First-principles data

Within PBEsol, HfZrNi<sub>2</sub>Al<sub>2</sub> [Amm2] (ε<sub>biax</sub> = -1% in the (001) plane) is found to have a DOS near E<sub>F</sub> (about ±0.4 eV) of 0.513 states/eV per atom, a strain-induced change in total energy of 2.621 meV/atom and a mean in-plane stress σ<sub>∥</sub> (positive = tensile) of -2.781 GPa.
When BiTaO4 (P-1) is measured, the band gap is 3.06 eV (powder, UV-vis diffuse reflectance). bismuth tantalate (BiTaO<sub>4</sub>) [Cmmm] was studied in GW (G₀W₀@PBE), where its computed E<sub>g</sub> equals 2.6 eV.
CdInAlO<sub>4</sub> [R3m] (ε<sub>biax</sub> = +1.6% in the (11-20) plane) was studied in PBEsol, where its electron effective mass m* equals 0.21 m₀.
PbGe<sub>7</sub> [P3m1] (-1% axial strain in the [0001] direction) was studied in SevenNet-0 (machine-learned potential), where its mean atomic volume equals 26 Å³/atom.
Within PW91+SOC, Pt4GeSi3 [Pm] (-1.2% biaxial strain in the (100) plane) is found to have a DOS near E<sub>F</sub> (about ±0.2 eV) of 0.255 states/eV per atom.
In2AlP2As [P3m1] was studied in PET-MAD-S 1.6 (machine-learned potential), where its bulk modulus B<sub>0</sub> equals 66 GPa.
ScAlN2 [R-3m] was studied in WC, where its mean atomic volume equals 10 Å³/atom.
Within PBE, TiPtNi<sub>2</sub>Si<sub>4</sub> [Pm] (ε<sub>biax</sub> = +0.8% in the (001) plane) is found to have a DOS near E<sub>F</sub> (about ±0.2 eV) of 0.347 states/eV per atom, a strain-induced change in total energy of 0.998 meV/atom and a mean in-plane stress σ<sub>∥</sub> (positive = tensile) of 1.370 GPa.
B1 zirconium nitride (-1.6% axial strain in the [001] direction) was studied in PBE, where its lowest optical-branch frequency at the BZ center (negative for an imaginary mode) equals 470.8 cm-1.
Within PBE, LaMnCo [Imma] is found to have a DOS near E<sub>F</sub> (about ±0.2 eV) of 0.892 states/eV per atom, a spin polarization near E<sub>F</sub> of -8.32 % and a highest spin magnetic moment among all atomic sites of 2.722 Bohr magnetons.
Within PBEsol, ErNi4In [F-43m] (on the lattice of ErNi4Au) (remark: doubtful: the run may have ended in a false, metastable or unconverged electronic or spin state) is found to have a magnetization M of 0.5 μB per atom.
Within PET-OMAD-S (machine-learned potential), YScGaN<sub>3</sub> [I4mm] (remark: without LO-TO splitting) is found to have a top zone-centre optical mode of 609 cm-1.
NaCs<sub>3</sub>H<sub>4</sub> [Pmmm] was studied in PBEsol+SOC (remark: doubtful), where its hole conductivity effective mass (directional harmonic mean) equals 0.590 m₀.
SbB<sub>3</sub>N<sub>4</sub> [P-6m2] was studied in PBEsol (remark: doubtful: it includes the strain energy of another functional's geometry), where its ΔH<sub>f</sub> equals 1.0 eV per atom.
Within MACE-MPA-0 (machine-learned potential), Sn<sub>3</sub>GeO<sub>8</sub> [R-3] is found to have a mean atomic volume of 11 Å³/atom.
aluminum antimonide (AlSb) [I-4m2] was studied in PBE (remark: doubtful: it includes the strain energy of another functional's geometry), where its E − E<sub>ZB</sub> equals 251.1 meV/atom.